According to PBEsol, a substitutional Al impurity at the C site (AlC) in C$_2$K$_2$MgO$_6$ (R$\bar{3}$m, rhombohedral) (1/8 substitution) (remark: doubtful: the moment doesn't fit the electron count, so bands are partly filled on this k-mesh) has a total magnetization of the cell of 0.556 μ_B and a largest on-site spin moment of 0.077 μ_B. According to SevenNet-0 (machine-learned potential), BaO$_2$Zn (Cmcm, orthorhombic) has an E$_{form}$ of -2.04 eV atom⁻¹. According to rMS-RPBEl, MgSe$_4$V$_2$ (C2/m, monoclinic) has a calculated E$_{gap}$ of 0.00 eV. At the r2SCAN+D3(BJ)-ATM level, GeInS$_3$ (C2/m, monoclinic) shows an orientationally averaged effective hole mass (harmonic average) of 0.861 m_e. At the HSE06 level, Bi substituting for Au (6-fold site) in Ni3Au3Te8 (R-3m) (1 in 6) shows a substitution energy of 0.18 eV. At the MACE-MPA-0 (machine-learned potential) level, Se$_3$TaTe (Ama2, orthorhombic) shows an E$_{form}$ of -0.47 eV atom⁻¹. At the PBEsol level, Ba2Zr3O8 (C2/m) shows a Debye temperature from elastic constants of 365.8 K. At the MACE-MPA-0 (machine-learned potential) level, the (11-20) surface of CaPtAs (P-6m2) (6.3 Å film) shows a specific surface energy of 0.98 J/m². According to HSE06, an AuCaGa$_2$Pd(100) slab (P4/nmm, tetragonal) (6.3 Å thin film) (remark: doubtful: it includes the strain energy of another functional's geometry) has a specific surface energy of 0.97 J/m². At the HSE06+D3 level, I$_6$Na$_2$Te (R$\bar{3}$, rhombohedral) (remark: doubtful) shows an orientationally averaged effective hole mass (harmonic average) of 2.044 m_e. At the r2SCAN+rVV10 level, a neutral Se monovacancy (VSe) (site 1 of 6) in Pt$_3$Se$_6$TaTe$_2$ (P3m1, trigonal) (calculated in a cell of 36 atoms) shows an electronic density of states near the Fermi level (within about 0.4 eV) of 0.300 states/eV per atom. According to AM05, a neutral Hf monovacancy (VHf) in GaHfTiZn (I$\bar{4}$m2, tetragonal) (32-atom supercell, elemental reference states) (remark: doubtful: it includes the strain energy of another functional's geometry) has a ΔE$_f$ of 2.19 eV. According to SevenNet-l3i5+D3(BJ) (machine-learned potential), F$_3$GeK (P2$_1$/m, monoclinic) (remark: without LO-TO splitting) has a maximum zone-center phonon frequency (no LO-TO splitting) of 450 cm-1. At the r2SCAN+SOC level, an AgInSr(10$\bar{1}$0) slab (P$\bar{6}$2m, hexagonal) (13.5 Å thin film) shows an electron work function of 2.58 eV. At the PBEsol level, C$_2$Fe$_3$P$_2$RuSc$_2$ (Cm, monoclinic) shows a V/N of 11.9 Å³/atom. According to MS-PBEl, Mn$_2$O$_7$V$_2$ (P$\bar{1}$, triclinic) has a calculated width of the largest electronic gap close to E$_F$ of 0.425 eV and a calculated energy gap between occupied and unoccupied states of 0.425 eV. Experiment gives Mn2O7V2 (beta, monoclinic thortveitite-like, C2/m) a band gap of 1.75 eV (powder, UV-vis diffuse reflectance). According to HISS, As$_2$Ga$_3$P (C222$_1$, orthorhombic) has a calculated width of the largest electronic gap close to E$_F$ of 2.225 eV and a calculated energy gap between occupied and unoccupied states of 2.225 eV. According to HSE06, CoHfScZn (P4mm, tetragonal) has an electronic density of states near the Fermi level (within about 0.2 eV) of 0.411 states/eV per atom, an electron spin polarization in an energy window around E$_F$ of 9.08 % and a largest on-site spin moment of 1.732 μ_B. At the HISS level, an AuBr$_4$Fr$_5$(100) slab (I4/mmm, tetragonal) (7.8 Å thin film) (remark: doubtful: it includes the strain energy of another functional's geometry) shows a specific surface energy of 0.17 J/m². At the r2SCAN+D3(BJ) level, a substitutional Sn impurity at the P site (SnP) in ordered AlP$_{0.8}$Sb$_{0.2}$ (I$\bar{4}$, tetragonal) (1/16 substitution) shows a total magnetization of the cell of 1 μ_B and a largest on-site spin moment of 0.154 μ_B. According to r2SCAN, Br substituting for F in RbCuFCl2 (I4/mcm) (1 in 6) has a lattice constant a of 7.418 Å, a unit cell dimension c of 8.165 Å, a mean dopant–neighbour distance over the 2 closest atoms of 2.408 Å and a per-atom volume change ΔV/V$_0$ of 4.166 %. At the SCAN+rVV10 level, a neutral Ni monovacancy (VNi) in AlNiSn (F$\bar{4}$3m, cubic) (calculated in a cell of 24 atoms) shows an electronic density of states near the Fermi level (within about 0.4 eV) of 0.334 states/eV per atom. At the r2SCAN level, the (100) surface of CaPd2InGa (P4/nmm) (6.5 Å film) shows an electron work function of 3.90 eV. At the HSE06 level, a neutral Bi monovacancy (VBi) (site 1 of 2) in BiCaO$_3$ (C2/c, monoclinic) (calculated in a cell of 40 atoms) shows a calculated width of the largest electronic gap close to E$_F$ of 0.248 eV and a calculated energy gap between occupied and unoccupied states of 0.000 eV.